Calculated properties

Formula  Space group  Theory  Volume [Å³/atom]  observed
BaB2Se6  Cmce  r2SCAN+rVV10  25  volume = 24.85 Å³/atom (diffraction)
rhombohedral CdS  R3m, no. 160  r2SCAN  25  CdS (F-43m): volume = 24.81 Å³/atom (diffraction)
ThTe2S  Cmcm  r2SCAN+rVV10  28  -
PbMo3Te3  Imma  r2SCAN+rVV10  28  -
hexagonal MoReSi2  P-6m2, no. 187  r2SCAN  14  -
rhombohedral Li2Sn2Te3  R-3m, no. 166  r2SCAN+rVV10  28  -
Rb12BaSn5I12  P3m1  r2SCAN  47  -
tetragonal GeNb2N4  P41212, no. 92  r2SCAN  11  -